DFT-r2SCAN gives C14 Laves phase MgZn<sub>2</sub> a shear modulus G of 42 GPa and a tensile modulus of 107 GPa. Experimentally, it has a shear modulus of 32.6 GPa (single crystal, Hill average of measured single-crystal elastic constants) and a Young's modulus of 68.65 GPa (hexagonal Laves, polycrystal).